Q: What does MACE-MPA-0 (machine-learned potential) give for orthorhombic Al3N2As in #44?
A: The V/N is 13.7 Å^3/atom.

Task: estimate the MACE-MPA-0 (machine-learned potential) result for rhombohedral ordered Sn0.3Si0.2Ge0.5 in #160.
Answer: V/N 25.9 Å^3/atom

Q: What does DFT (r2SCAN) give for orthorhombic CoSO4 in #63 (ferromagnetic)?
A: The V/N is 11.0 Å^3/atom.
In the lab, CoSO4 (Pnma) shows a volume of 11.45 Å³/atom (diffraction).

Task: estimate the PET-OMat-S (machine-learned potential) result for BiP6 in C2/m.
Answer: V/N 19.9 Å^3/atom

Q: What does DFT (LDA) give for tetragonal WO3 in #113?
A: The V/N is 13.7 Å^3/atom.
As measured, WO3 (P21/c) has a volume of 13.22 Å³/atom (diffraction).

Q: What does DFT (PBEsol) give for orthorhombic WNb in #65?
A: The V/N is 16.5 Å^3/atom.

Task: estimate the DFT (r2SCAN) result for NiSnC in F-43m.
Answer: V/N 14.1 Å^3/atom

Task: estimate the DFT (PBE) result for zinc-blende ZnSe in F-43m (+2% biaxial strain in the (111) plane).
Answer: V/N 24.3 Å^3/atom
In the lab, unstrained ZnSe (F-43m) shows a volume of 22.55 Å³/atom (diffraction).